GFN1-xTB (tight binding) gives tetragonal ordered Ge0.25Si0.75 (I-42d, tetragonal) ([100] axis strained uniaxially by -3%) a mean atomic volume of 22.3 Å^3/atom. PBEsol predicts that monoclinic Al3InN3P (Pm, monoclinic) ((001)-plane biaxial strain: -0.75%) has a mean atomic volume of 13.6 Å^3/atom. HSE06 gives hexagonal RaO (P63/mmc, hexagonal) a mean atomic volume of 22.5 Å^3/atom. PET-OMat-S (machine-learned potential) gives tetragonal ZnAgCuSiTe4 (I-4, tetragonal) a mean atomic volume of 29.0 Å^3/atom. PET-OMAD-S (machine-learned potential) gives rhombohedral PbB2SnO6 (R-3, rhombohedral) ([0001] axis strained uniaxially by +1%) a mean atomic volume of 12.1 Å^3/atom. PBEsol0 predicts that ZrAuAl (F-43m) has a mean atomic volume of 20.2 Å^3/atom. MACE-MPA-0 (machine-learned potential) predicts that rhombohedral SnBaK2I6 (R3, rhombohedral) ([11-20] axis strained uniaxially by -0.8%) has a mean atomic volume of 50.5 Å^3/atom. MS-PBEl predicts that SrNiSi2 (C2/m) has a mean atomic volume of 19.2 Å^3/atom. rVV10 predicts that rhombohedral ordered In0.75Ga0.25Se0.75S0.25 (R3m, rhombohedral) (external pressure of 3 GPa) has a mean atomic volume of 26.4 Å^3/atom. HSE06 gives tetragonal GaRuSr (P4/nmm, tetragonal) a mean atomic volume of 24.2 Å^3/atom. PBEsol gives tetragonal ZrSe (P4/nmm, tetragonal) a mean atomic volume of 19.6 Å^3/atom. PET-OMAD-S (machine-learned potential) predicts that NbTa2C2 (R-3m) has a mean atomic volume of 12.6 Å^3/atom. PET-MAD-S 1.6+D3(BJ) (machine-learned potential) gives rhombohedral MgSrS2O8 (R-3, rhombohedral) a mean atomic volume of 11.5 Å^3/atom. r²SCAN predicts that orthorhombic Al6Ir2CoNb2Ti (Cmmm, orthorhombic) has a mean atomic volume of 14.6 Å^3/atom. HSE06 gives trigonal Sr2RaSe3 (P-3m1, trigonal) a mean atomic volume of 33.7 Å^3/atom. LDA gives hexagonal NaSe (P-62m, hexagonal) (remark: doubtful) a mean atomic volume of 23.9 Å^3/atom. r2SCAN+D3(BJ) predicts that monoclinic ordered Zr0.5Ti0.5Te2 (C2/m, monoclinic) ([100] axis strained uniaxially by +2.4%) has a mean atomic volume of 29.4 Å^3/atom. r²SCAN gives trigonal ordered K0.5Na0.5AgSe (P-3m1, trigonal) a mean atomic volume of 24.5 Å^3/atom. SevenNet-l3i5 (machine-learned potential) predicts that Nb5Mo3 (P4/mmm) (+2% biaxial strain in the (100) plane) has a mean atomic volume of 17.7 Å^3/atom. PET-OMAD-S (machine-learned potential) predicts that orthorhombic Mo3B4 (Immm, orthorhombic) has a mean atomic volume of 9.5 Å^3/atom. r²SCAN gives tetragonal VNa3O8 (I-42m, tetragonal) a mean atomic volume of 11.5 Å^3/atom. HISS gives Ga4BAs5 (I-4) a mean atomic volume of 20.3 Å^3/atom. r²SCAN gives Sr2Bi2O2S3 (C2/m) a mean atomic volume of 22.9 Å^3/atom. r2SCAN+SOC gives rhombohedral ordered Ga0.4Al0.6P0.4Sb0.6 (R3m, rhombohedral) a mean atomic volume of 25.4 Å^3/atom. r²SCAN gives orthorhombic BiInRb2 (Cmcm, orthorhombic) a mean atomic volume of 42.0 Å^3/atom. PBEsol predicts that chalcopyrite Ga0.5Al0.5As has a mean atomic volume of 22.8 Å^3/atom. PET-OMat-S (machine-learned potential) predicts that cubic Au4SrSb (F-43m, cubic) has a mean atomic volume of 22.2 Å^3/atom. HSEsol gives Sc4SnN2S (P-6m2) a mean atomic volume of 15.2 Å^3/atom. r2SCAN+SOC predicts that Heusler InCu2Lu (Fm-3m, cubic) has a mean atomic volume of 17.1 Å^3/atom. In experiments on it, the volume is 17.24 Å³/atom (diffraction). PET-OMAD-S (machine-learned potential) predicts that InB4PAs4 (I-4) has a mean atomic volume of 15.3 Å^3/atom. PET-OMat-S (machine-learned potential) predicts that TaPt6Si4 (P-6m2) has a mean atomic volume of 15.4 Å^3/atom. r2SCAN+rVV10 gives FePt2Pd (P4/mmm) (remark: not the ground state) a mean atomic volume of 14.3 Å^3/atom.